At the PBE+U level, rhombohedral Al3CrO6 (R3, rhombohedral) (under an applied pressure of 3 GPa) shows a largest spin moment on one atom of 2.831 μB.
According to LAK, orthorhombic PtIrTa5Nb (Pmm2, orthorhombic) (+2% equibiaxial strain in (100)) has a density of states within about 0.2 eV of the Fermi level of 0.702 states/eV per atom.
At the GFN1-xTB (tight binding) level, orthorhombic ordered Ge0.25Si0.75C (Amm2, orthorhombic) (lattice fixed to that of SnSi3C4) shows a calculated smallest direct gap of 2.149 eV.
At the DFT-PBEsol level, natisite-type TiLi2GeO5 (under an applied pressure of 10 GPa) shows a hole mass (harmonic mean over directions) of 1.408 m_e.
At the r²SCAN+D3(BJ) level, orthorhombic AlB3P4 (Imm2, orthorhombic) shows a density of 2.091 g/cm³, a mean distance to the nearest neighbour of 1.910 Å, a lattice constant a of 3.340 Å, a lattice constant b of 14.61 Å, a lattice constant c of 5.966 Å and a mean distance from the P site to its first shell of neighbours of 1.912 Å.
At the DFT-r2SCAN level, cubic BiCu (Fm-3m, cubic) shows a density of states within about 0.2 eV of the Fermi level of 0.450 states/eV per atom and a mean Fermi velocity of 12.28 10⁵ m/s.
At the DFT-PBE level, cubic ScSi3 (Pm-3m, cubic) shows a longitudinal speed of sound in a polycrystal of 6.673 km/s, a transverse speed of sound in a polycrystal of 3.583 km/s and an elastic Debye temperature of 476.8 K.
According to DFT (LDA), Li2AgGe (Fm-3m) has a bulk modulus of 66 GPa.
At the PET-OMat-S (machine-learned potential) level, VNbC2 (P-6m2) shows a shear modulus (Hill average) of 120.0 GPa, a Young's modulus (Hill average) of 316.5 GPa, an elastic constant C11 of 471.3 GPa, an elastic constant C12 of 195.6 GPa, an elastic constant C13 of 156.1 GPa and an elastic constant C33 of 690.8 GPa.
At the MACE-MPA-0 (machine-learned potential) level, ScAu2FeO4 (P-3m1) (remark: not the ground state) shows an elastic constant C44 of 23.30 GPa, a Poisson's ratio (Hill average) of 0.356, a longitudinal speed of sound in a polycrystal of 4.665 km/s, a transverse speed of sound in a polycrystal of 2.208 km/s and an elastic Debye temperature of 309.6 K.
At the MACE-MPA-0 (machine-learned potential) level, monoclinic In2Cd3GeO8 (Cm, monoclinic) shows a lowest optical phonon at the zone centre (negative if imaginary) of 48.47 cm⁻¹.
According to r²SCAN+D3(BJ), monoclinic ordered W0.5Mo0.5S1.75Se0.25 (Pm, monoclinic) (-2.4% equibiaxial strain in (001)) (remark: doubtful) has a mean electron effective mass of 0.68 electron masses.
At the AM05 level, trigonal LuYLa2O6 (P3m1, trigonal) shows a volume of 14.4 Å³ per atom.
According to optB88-vdW, tetragonal ZnCaO2 (P-4m2, tetragonal) (remark: without LO-TO splitting) has a highest zone-center phonon frequency of 477 cm⁻¹.
At the DFT-PBEsol level, orthorhombic MnSiN2 (Pna2_1, orthorhombic) (-1% equibiaxial strain in (010)) shows a volume of 10.3 Å³ per atom. Experimentally, unstrained MnSiN2 (Pna21) has a volume of 10.83 Å³/atom (diffraction).
At the GLLB-SC level, trigonal Zn3S2Se (P3m1, trigonal) (+3% equibiaxial strain in (0001)) shows a hole mass (harmonic mean over directions) of 0.437 m_e.
At the CHGNet 0.3.0 (machine-learned potential) level, Mo (Fm-3m) shows a volume of 16.2 Å³ per atom. As measured, Mo (Im-3m) has a volume of 15.59 Å³/atom (diffraction).
According to rSCAN, YPb3 (Pm-3m) (remark: doubtful: it includes the strain energy of another functional's geometry) has a formation energy of -0.40 eV per atom. Experiment gives YPb3 (Pm-3m) a formation enthalpy of -112.1 kJ/mol (direct isoperibol calorimetry).
At the DFT (LDA) level, orthorhombic K2S3 (Cmc2_1, orthorhombic) (-3% equibiaxial strain in (001)) shows a calculated band gap of 1.13 eV.
According to DFT-PBE, rhombohedral AgLiF2 (R-3m, rhombohedral) has a lowest optical phonon at the zone centre (negative if imaginary) of 88.79 cm⁻¹, a mean electronic relative permittivity of 3.827, a long-wavelength refractive index (mean over directions) of 1.956 and a birefringence (extraordinary less ordinary index) of -0.254.
At the DFT-r2SCAN level, rhombohedral Sn2BiLiO6 (R3, rhombohedral) shows a calculated band gap of 2.42 eV.
At the SCAN level, Ge shows a volume of 22.8 Å³ per atom. In experiments on it, the volume is 22.63 Å³/atom (298 K, diffraction).
At the revTPSS level, tetragonal VTa2C3 (I4/mmm, tetragonal) (+1.5% equibiaxial strain in (001)) shows a volume of 10.7 Å³ per atom.
According to DFT-PBEsol, HgSbO2 (R-3m) (remark: doubtful: it relaxed to a cell whose proportions differ from the given one's by over 8%) has a formation energy of -0.55 eV per atom.
According to SevenNet-0 (machine-learned potential), hexagonal Co9Fe (P-6m2, hexagonal) has a bulk modulus of 111 GPa.
At the revPBE+D3(BJ) level, rutile GeO2 (P4_2/mnm, tetragonal) (+2% equibiaxial strain in (100)) shows a volume of 9.7 Å³ per atom. In experiments on unstrained GeO2 (P42/mnm), the volume is 9.22 Å³/atom (diffraction).
At the DFT-PBEsol level, monoclinic B6N5P (Cm, monoclinic) shows a longitudinal speed of sound in a polycrystal of 14.48 km/s, a transverse speed of sound in a polycrystal of 9.344 km/s and an elastic Debye temperature of 1614 K.
According to PET-MAD-S 1.6 (machine-learned potential), trigonal TiSi4C4Sn (P3m1, trigonal) has a formation energy of 0.21 eV per atom.
At the WC level, orthorhombic Pt2Fe5Ru (Cmmm, orthorhombic) shows a net magnetic moment of 1.73 μB per atom.
According to DFT-PBEsol, Ga-I (+2.4% uniaxial deformation along [010]) has a density of states within about 0.2 eV of the Fermi level of 0.203 states/eV per atom and a uniaxial stress, positive in tension of 2.700 GPa.
At the DFT-PBEsol level, monoclinic ordered InP0.25Sb0.75 (Cm, monoclinic) (under biaxial strain of +2.4% in the (010) plane, other dimensions fixed) shows a mean distance to the nearest neighbour of 2.729 Å, a shortest distance from In to its first shell of neighbours of 2.604 Å and a longest distance from In to its first shell of neighbours of 2.928 Å.
At the DFT-PBE level, SnC5Si2 (P3m1) (remark: without LO-TO splitting) shows a highest zone-center phonon frequency of 967 cm⁻¹.